{"formula": "PtNiGeSi", "sg": "Pm", "case": "under an applied pressure of 10 GPa", "xc": "PBE", "unit-cell parameter a [Å]": 5.375, "unit-cell parameter b [Å]": 3.494, "c-axis lattice parameter [Å]": 5.860, "calculated density [g/cm³]": 10.70, "mean NN distance [Å]": 2.346, "minimum first-shell distance around Ge [Å]": 2.310}
{"formula": "ScInSiGeO₇", "sg": "P1", "xc": "r2SCAN", "unit-cell parameter a [Å]": 4.825, "unit-cell parameter b [Å]": 5.456, "c-axis lattice parameter [Å]": 5.459, "calculated density [g/cm³]": 4.576, "mean NN distance [Å]": 1.753, "minimum first-shell distance around Ge [Å]": 1.738}
{"formula": "double perovskite Ba₂ZnOsO₆", "case": "under an applied pressure of 3 GPa", "xc": "PBEsol", "unit-cell parameter a [Å]": 7.987, "calculated density [g/cm³]": 8.163, "mean NN distance [Å]": 2.116, "mean Zn-site bond distance (CN = 6) [Å]": 2.074, "lab value": "Ba2ZnOsO6 (Fm-3m) at ambient pressure: a = 8.098 Å (powder, 295 K, X-ray diffraction)"}
{"formula": "CoAg2Al5", "sg": "P-3m1", "case": "+0.8% uniaxial strain along [0001]", "xc": "PBE", "unit-cell parameter a [Å]": 2.860, "c-axis lattice parameter [Å]": 17.77, "calculated density [g/cm³]": 5.401, "mean NN distance [Å]": 2.701, "minimum first-shell distance around Al [Å]": 2.446, "longest center-to-vertex distance in the Al coordination polyhedron [Å]": 2.905}
{"formula": "scandium orthoaluminate", "sg": "C2/m", "xc": "LDA", "unit-cell parameter a [Å]": 10.86, "unit-cell parameter b [Å]": 2.963, "c-axis lattice parameter [Å]": 6.495, "calculated density [g/cm³]": 3.946, "mean NN distance [Å]": 1.898, "β angle of the conventional unit cell [degrees]": 105.0, "lab value": "ScAlO3 (perovskite, Pnma): density = 4.28 g/cm³"}
{"formula": "TiVO₄", "sg": "Cmmm", "case": "+3% isotropic strain within the (001) plane", "xc": "PBE", "unit-cell parameter a [Å]": 6.714, "unit-cell parameter b [Å]": 6.775, "c-axis lattice parameter [Å]": 2.862, "calculated density [g/cm³]": 4.153, "mean NN distance [Å]": 1.933, "minimum first-shell distance around O [Å]": 1.924}
{"formula": "Li₃Te₄TaO₁₂", "sg": "P1", "xc": "PBE", "unit-cell parameter a [Å]": 5.674, "unit-cell parameter b [Å]": 6.574, "c-axis lattice parameter [Å]": 8.000, "calculated density [g/cm³]": 5.119, "mean NN distance [Å]": 1.913, "minimum first-shell distance around Li [Å]": 1.894}
{"formula": "ZnWO₃", "sg": "R-3c", "case": "+0.5% strain applied along the [11-20] axis", "xc": "PBEsol", "unit-cell parameter a [Å]": 5.419, "c-axis lattice parameter [Å]": 12.36, "calculated density [g/cm³]": 9.396, "mean NN distance [Å]": 2.003, "minimum first-shell distance around Zn [Å]": 2.002, "longest center-to-vertex distance in the Zn coordination polyhedron [Å]": 2.005}
{"formula": "Ba2FeNbO6", "sg": "Fm-3m", "xc": "PBE+U", "unit-cell parameter a [Å]": 8.193}
{"formula": "Tm₃Ni₂Zn", "sg": "Fd-3m", "xc": "PBE", "unit-cell parameter a [Å]": 12.26}
{"formula": "SnCO₄", "sg": "I-4", "xc": "PBE", "unit-cell parameter a [Å]": 4.842, "c-axis lattice parameter [Å]": 6.725, "calculated density [g/cm³]": 4.101, "mean NN distance [Å]": 1.504, "minimum first-shell distance around Sn [Å]": 2.000, "longest center-to-vertex distance in the Sn coordination polyhedron [Å]": 2.000}
{"formula": "tin(II) oxide", "case": "two-dimensional (2D) nanosheet", "xc": "PBE", "unit-cell parameter a [Å]": 3.834, "mean NN distance [Å]": 2.249, "thickness between the outermost atoms [Å]": 2.354, "minimum first-shell distance around O [Å]": 2.249, "longest center-to-vertex distance in the O coordination polyhedron [Å]": 2.249}